Simulation summary

r²SCAN predicts that orthorhombic SrCuSe2 (Cmcm) ((001) plane strained biaxially by +1.2%) has a D(E) averaged from about 0.2 eV below to about 0.2 eV above EF of 0.138 states/eV per atom, a ΔE vs. the undeformed cell of 1.954 meV atom⁻¹ and a ⟨σ∥⟩ (tension positive) of 1.033 GPa.
GGA-PBEsol predicts that tetragonal CoNi2Ga3 (P4/mmm) (remark: without LO-TO splitting) has a highest optical phonon frequency at Γ of 238 cm^-1.
r²SCAN predicts that tetragonal LaYO2Te (I4mm) ((001) plane strained biaxially by -2.4%) has an electron effective mass m* of 3.95 mₑ.
LDA gives 4H-SnS2 (P63mc) an absorption edge at α = 10 μm⁻¹ of 2.054 eV, a reflectance R at λ = 589 nm of 34.13 %, a refractive index n (λ = 589 nm) of 3.730, an extinction coefficient at 589 nm of 0.527, a refractive index n (λ = 193 nm) of 2.053 and an extinction coefficient at 193 nm of 2.738. In experiments on SnS2 (P-3m1), the refractive index is 2.16 (at 589 nm, least principal value).
r²SCAN predicts that rhombohedral CaLa2RhO6 (R-3) has an atomic volume of 13.6 Å³ per atom.
r²SCAN gives Ba2MgS2Br2 (I4/mmm) (+1.2% biaxial strain in the (001) plane) an atomic volume of 29.8 Å³ per atom.
GGA-PBEsol predicts that rhombohedral ScNiCr2O6 (R3) (remark: not the ground state) has an atomic volume of 9.8 Å³ per atom.
HSE06 gives orthorhombic Mg2C3 (Pnnm) (at 6 GPa) an atomic volume of 11.8 Å³ per atom.
r2SCAN+rVV10 gives C10H10O2S2 (C2/c) (-0.75% biaxial strain in the (010) plane) an electron effective mass m* of 2.35 mₑ.
PET-OMat-S (machine-learned potential) predicts that cubic HfFeCoIn (F-43m) has a modulus of rigidity (Hill average) of 89.54 GPa, an E_VRH of 224.8 GPa, an elastic stiffness constant C11 of 263.6 GPa, an elastic stiffness constant C12 of 97.51 GPa, an elastic stiffness constant C44 of 94.14 GPa and a Poisson's ratio (Voigt–Reuss–Hill average) of 0.255.
MGGAC predicts that BaFePtP2 (F222) has a total magnetic moment per atom of 0.00 μB/atom.
MACE-MPA-0 (machine-learned potential) predicts that tetragonal NiPtPdSi3 (P4mm) (at 20 GPa) (remark: doubtful: it relaxed to a cell whose proportions differ from the given one's by over 8%) has an atomic volume of 12.3 Å³ per atom.
r²SCAN predicts that tetragonal CuAuLi8 (I4_1/a) ((001) plane strained biaxially by +1%) has a D(E) averaged from about 0.4 eV below to about 0.4 eV above EF of 0.346 states/eV per atom.
Hartree-Fock predicts that tetragonal Ba2UCuO6 (I4/m) has a maximum site-projected spin moment of 0.940 μ_B.
PET-OMat-S (machine-learned potential) predicts that VRu4Ge3 (I4/mmm) has an incompressibility of 213 GPa.
LDA gives orthorhombic LaMnGe (Pmmn) (moments aligned in the same direction) a D(E) averaged from about 0.4 eV below to about 0.4 eV above EF of 0.987 states/eV per atom, a spin polarisation near the Fermi level of -41.40 % and a maximum site-projected spin moment of 1.822 μ_B. When LaMnGe (P4/nmm) is measured, the ordered moment is 3.58 μB (for Mn, 2 K, neutron powder diffraction).
HSE06 predicts that tetragonal FePt4Zn (P4/mmm) has a total magnetic moment per atom of 0.68 μB/atom.
GGA-PBEsol gives cubic MnRuRhGe (F-43m) a total magnetic moment per atom of 1.00 μB/atom.
TPSS gives B2Al5P7 (R3m) a calculated VBM–CBM gap of 1.16 eV.
BEEF-vdW predicts that tetragonal RbCl2 (I4/mmm) ((110) plane strained biaxially by +1.5%) has a calculated lowest direct bandgap of 2.979 eV.
r²SCAN predicts that LiMgPtAs (F-43m) has a crystal density of 8.198 g/cm3, an average nearest-neighbour interatomic distance of 2.706 angstrom, a lattice parameter a of 6.250 angstrom and a ⟨dNN⟩ (As site, 8-fold coordination) of 2.706 angstrom.
GGA-PBEsol gives tetragonal TaCo6Cu (P4/mmm) (under uniaxial strain of +2% in the [001] direction) a total magnetic moment per atom of 0.91 μB/atom.
LDA gives orthorhombic PbCd3SeTe3 (Pmm2) ((001) plane strained biaxially by +1%) a calculated lowest direct bandgap of 1.328 eV.
rSCAN gives trigonal CoCu (P-3m1) (at 10 GPa) a calculated VBM–CBM gap of 0.00 eV.
r²SCAN predicts that Zr2WAg (P4/mmm) has a crystal density of 10.04 g/cm3, an average nearest-neighbour interatomic distance of 2.905 angstrom, a lattice parameter a of 3.382 angstrom, a c lattice constant of 6.856 angstrom and a ⟨dNN⟩ (W site, 8-fold coordination) of 2.865 angstrom.
HSEsol predicts that tetragonal Ta2Mo3 (I4/mmm) has a D(E) averaged from about 0.2 eV below to about 0.2 eV above EF of 0.466 states/eV per atom, a modulus of rigidity (Hill average) of 101.2 GPa, an E_VRH of 269.4 GPa, an elastic stiffness constant C11 of 479.9 GPa, an elastic stiffness constant C12 of 150.0 GPa and an elastic stiffness constant C13 of 166.5 GPa.
HSE06 predicts that RbLiRhF6 (P312) has a total magnetic moment per atom of 0.11 μB/atom.
r²SCAN gives monoclinic In2Al4PSb5 (Cm) ((001) plane strained biaxially by -3.6%) an atomic volume of 28.2 Å³ per atom.
r2SCAN+D3(BJ) predicts that monoclinic LiH3NI (P2_1) has a directionally averaged hole effective mass (harmonic mean) of 1.133 mₑ.
r²SCAN gives hexagonal TaMnGaC (P-6m2) (remark: doubtful) an atomic volume of 13.2 Å³ per atom.
GGA-PBEsol predicts that rhombohedral Cd3ZnS2Te2 (R3m) ((0001) plane strained biaxially by +0.5%) has an atomic volume of 27.8 Å³ per atom.
HSE06+BSE predicts that trigonal CsLaPbF6 (P321) (ordered, space group P3, 40% unlike pairs) (remark: doubtful) has an electron–hole binding energy of the lowest direct excitonic state of 0.961 eV, an EX (lowest bright state) of 5.563 eV and a refractive index at λ = 589 nm from the Bethe–Salpeter equation of 1.747.